Simulation summary

Formula & Space group & Case & experiment & Functional & Work function Φ [eV] \\
\hline
CaLaSb4 & Cmmm & (110) surface, ending in half a plane of LaSb2 over CaSb2 & - & r²SCAN+rVV10 & 3.87 \\
Ca$_{2}$Pd$_{3}$Ge(01-12) slab & R-3m & terminated by a half layer of PdGe over Ca & - & r2SCAN meta-GGA & 3.45 \\
Y$_{2}$CoB$_{10}$(100) slab & Pbam & terminated by a half layer of YB$_{2}$ over YB$_{2}$ & - & r2SCAN meta-GGA & 3.40 \\
chalcopyrite ZnSnN2 & I-42d & (001) surface, ending in Sn (out of ZnSn) over 2 N & ZnSnN2 (Pna21): work function = 4.04 eV (film, (001) face, UPS) & r2SCAN meta-GGA & 5.16 \\
Mg$_{4}$InSn$_{5}$(001) slab & P4/mmm & terminated by In over Sn & - & r2SCAN meta-GGA & 3.84 \\
CuPdOSe(100) slab & P4/nmm & terminated by CuPdOSe over CuPdOSe & - & r2SCAN meta-GGA & 5.17 \\
monoclinic Cr3Se4 & C2/m & (001) surface, ending in half a plane of Cr over Se & - & r2SCAN meta-GGA & 4.62 \\
Sc$_{6}$FeTe$_{2}$(11-20) slab & P-62m & terminated by Sc over 2 Sc and FeTe$_{2}$ & - & r2SCAN meta-GGA & 3.16 \\
ZnNi$_{2}$O$_{3}$(O$_{2}$) & C2/m & (20-1) slab, terminated by O over Ni & - & r2SCAN meta-GGA & 5.87 \\
YNiGa & Pnma & (101) surface, ending in Y over YNi & - & r2SCAN meta-GGA & 2.98 \\
hexagonal manganese antimonide(10-12) slab & - & terminated by Sb over 2 Mn & - & r2SCAN meta-GGA & 4.38 \\
AuSn$_{4}$(001) slab & I4$_{1}$/a & terminated by a half layer of Au over 2 Sn & - & r2SCAN meta-GGA & 4.16 \\
InTeSe$_{3}$(001) slab & P2$_{1}$/m & terminated by Se over Te & - & r²SCAN+rVV10 & 5.34 \\
PrSbTe(100) slab & P4/nmm & terminated by PrSbTe over PrSbTe & - & r²SCAN+rVV10 & 4.35 \\
monoclinic Fe₄Mn₈Y & Cm, no. 8 & (100) facet, YMn₄ termination above Mn & - & r2SCAN meta-GGA & 3.98 \\
Y$_{2}$Ni$_{3}$Si$_{5}$(021) slab & Ibam & terminated by Y$_{2}$Ni$_{3}$Si$_{5}$ over Y$_{2}$Ni$_{3}$Si$_{5}$ & - & r2SCAN meta-GGA & 4.23 \\
Ag$_{2}$GaSbTe$_{4}$(112) slab & Fmm2 & terminated by Te over Sb & - & r²SCAN+rVV10 & 5.09 \\
cubic AuCu₄Tb & F4̄3m, no. 216 & (110) facet, TbCu₂Au termination above 2 Cu & - & r2SCAN meta-GGA & 3.38 \\
NaCl-type mercury telluride(110) slab & - & terminated by HgTe over HgTe & HgTe (F-43m): work function = 5.9 eV & r²SCAN+rVV10 & 4.97 \\
Ti$_{2}$V$_{3}$C$_{4}$(31-2) slab & C2/m & terminated by Ti$_{2}$V$_{3}$C$_{4}$ over Ti$_{2}$V$_{3}$C$_{4}$ & - & r2SCAN meta-GGA & 4.03 \\
Sr3Ru2O7 & Ccce & (010) surface, ending in O over Sr & - & r2SCAN meta-GGA & 1.95 \\
Ba$_{4}$SrGa$_{5}$Sn(10-11) slab & P-6m2 & terminated by Ba (out of BaGa) over Sr (out of BaSr) and Ga$_{3}$Sn & - & r2SCAN meta-GGA & 2.10 \\
Li$_{3}$Al$_{2}$(0001) slab & R-3m & terminated by Li over Al & - & r2SCAN meta-GGA & 2.67 \\
SrRuO3 & Pnma & (100) surface, ending in 2 O over Sr & SrRuO3 (Pnma): work function = 5.3 eV & r2SCAN meta-GGA & 4.38 \\
Ru$_{7}$IrO$_{16}$(011) slab & Immm & terminated by a half layer of Ru over O, RuO$_{2}$, O, Ru, O and IrO$_{2}$ & - & r2SCAN meta-GGA & 4.98 \\
TiNiP & Pnma & (210) surface, ending in P over Ti & - & r2SCAN meta-GGA & 4.30 \\
W$_{2}$RhIr$_{5}$(100) slab & Amm2 & terminated by WRhIr$_{2}$ over WIr$_{3}$ & - & r2SCAN meta-GGA & 5.37 \\
ZrCoGa(10-10) slab & P-62m & terminated by a half layer of Ga over ZrCoGa & - & r2SCAN meta-GGA & 4.25 \\
Zr$_{4}$Al$_{3}$C$_{6}$(10-10) slab & P6$_{3}$/mmc & terminated by Zr$_{2}$Al$_{3}$C$_{5}$ over Zr$_{2}$Al$_{3}$C$_{5}$ & - & r2SCAN meta-GGA & 4.19 \\
Tm$_{2}$MgGe$_{2}$(110) slab & P4/mbm & terminated by a half layer of Mg over Tm & - & r2SCAN meta-GGA & 3.44 \\
Pd$_{2}$ZrGa(110) slab & Fm-3m & terminated by Pd$_{2}$ZrGa over Pd$_{2}$ZrGa & - & r2SCAN meta-GGA & 3.95 \\
Ti$_{2}$PdC(10-11) slab & P6$_{3}$/mmc & terminated by Pd over Ti and C & - & r2SCAN meta-GGA & 4.19 \\